At the DFT (LDA) level, Ge2 Sb1 Sc1 Se5 (P3m1, no. 156) shows an electron effective mass of 0.60 m0.
According to DFT-PBEsol, C2 Si1 Ti1 (P3m1, no. 156) (remark: doubtful) has an electron effective mass of 0.26 m0.
At the DFT-PBE level, a sheet of AlN shows an electron effective mass of 0.50 m0.
At the DFT-r2SCAN level, Hf1 Li8 O6 (R$\bar{3}$, no. 148) (remark: doubtful) shows an electron effective mass of 1.54 m0.
At the DFT-PBEsol level, Cl2 In1 Li1 (P4/mmm, no. 123) shows an electron effective mass of 0.39 m0.
At the DFT-PBEsol level, ordered In$_{0.5}$Ga$_{0.5}$P (Cm, no. 8) (under an applied pressure of 2 GPa) shows an electron effective mass of 0.10 m0. As measured, In0.5Ga0.5P (alloy, F-43m) has an electron mass of 0.092 m_e (film, optically detected cyclotron resonance).
At the PBE+D3(BJ) level, SnO2 (P6222) shows an electron effective mass of 0.36 m0. Experiment gives SnO2 (P42/mnm) an electron mass of 0.3 m_e (density-of-states).
At the DFT-PBEsol level, tetragonal zirconium oxysulfide (-1.5% isotropic strain within the (001) plane) shows an electron effective mass of 0.41 m0.
At the PBE+D3(BJ) level, Mo3WS8 (Pmm2) (+1.6% biaxial strain in the (010) plane) (remark: doubtful) shows an electron effective mass of 0.64 m0.
According to DFT-r2SCAN, Ba2 O6 Pb1 Zr1 (P4/mmm, no. 123) (uniaxial strain ∥ [001]: +2%, transverse dimensions constant) has an electron effective mass of 0.21 m0.
According to rev-vdW-DF2, SeBr (Aea2) (+1.6% biaxial strain in the (010) plane, other dimensions held) has an electron effective mass of 0.78 m0.
According to PBE+D3(BJ), Pt1 S4 Zr1 (C2/m, no. 12) has an electron effective mass of 0.94 m0.
According to DFT-PBE, ordered W$_{0.5}$Mo$_{0.5}$O$_3$ (Pmm2, no. 25) (remark: doubtful: the gap is so narrow that the bands may be inverted) has an electron effective mass of 0.23 m0.
At the DFT-PBEsol level, NaCuMgTe2 (P-4m2) shows an electron effective mass of 0.12 m0.
At the r2SCAN+rVV10 level, 2H-tungsten ditelluride (P6$_3$/mmc, no. 194) shows an electron effective mass of 0.43 m0.
According to DFT-PBE, Hf1 O6 Si2 (C222, no. 21) (shear strain of +3.6% between the [100] and [010] directions) has an electron effective mass of 0.59 m0.
At the DFT-PBE level, an isolated sheet of Hf3 S1 Se5 (ε$_{biax}$ = +2.4% in plane) shows an electron effective mass of 0.40 m0.
At the DFT-PBEsol level, rhombohedral potassium niobate (R3m, no. 160) (ε$_{biax}$ = +2% in the (0001) plane, all other strains zero) shows an electron effective mass of 0.76 m0.
According to DFT-PBE, As3 Ga5 In1 P3 (P3m1, no. 156) (under an applied pressure of 4.5 GPa) (remark: doubtful) has an electron effective mass of 0.10 m0.
At the DFT (LDA) level, PZT 50/50 (Pmm2, no. 25) (remark: doubtful) shows an electron effective mass of 0.86 m0.
At the DFT-PBEsol level, BST50 (P4/mmm, no. 123) (+1.5% isotropic strain within the (001) plane) shows an electron effective mass of 0.57 m0.
At the DFT (LDA) level, Al1 In2 N6 Sc3 (C2/m, no. 12) (ε$_{biax}$ = +3% in the (001) plane, all other strains zero) (remark: doubtful) shows an electron effective mass of 0.59 m0.
According to DFT (LDA), Al2 Ga1 N4 Sc1 (P$\bar{4}$2m, no. 111) (shear strain of +0.75% between the [001] and [100] directions) has an electron effective mass of 0.90 m0.
At the DFT-PBE level, Bi2 O8 Sr3 (R$\bar{3}$m, no. 166) shows an electron effective mass of 0.28 m0.
According to r2SCAN+D3(BJ), Au1 F4 Ga1 (Cmmm, no. 65) has an electron effective mass of 0.63 m0.
At the revPBE level, Pb1 S1 Se1 Zn1 (R3m, no. 160) shows an electron effective mass of 0.15 m0.
According to DFT (LDA), Cd2 Mg1 Te4 Zn1 (Cm, no. 8) (shear strain of +1.5% between the [100] and [010] directions) has an electron effective mass of 0.09 m0.
At the DFT-PBE level, K1 Sb1 Se2 (P2/c, no. 13) (+1.5% [001] uniaxial strain) shows an electron effective mass of 0.39 m0.
According to DFT-PBE, an isolated sheet of O4 Sn3 Zn1 (ε$_{biax}$ = +1.5% in plane) has an electron effective mass of 0.57 m0.
At the DFT-PBEsol level, Ga2 Ge1 O7 Si1 (Cm, no. 8) shows an electron effective mass of 0.32 m0.
According to DFT-PBE, Ba2 O6 Sn1 Ti1 (P4/mmm, no. 123) (-1.6% isotropic strain within the (100) plane) (remark: doubtful) has an electron effective mass of 0.70 m0.
According to DFT-PBE, O5 Ti1 W1 (I4mm, no. 107) (with the lattice vectors of SnWO$_5$) (remark: doubtful) has an electron effective mass of 0.41 m0.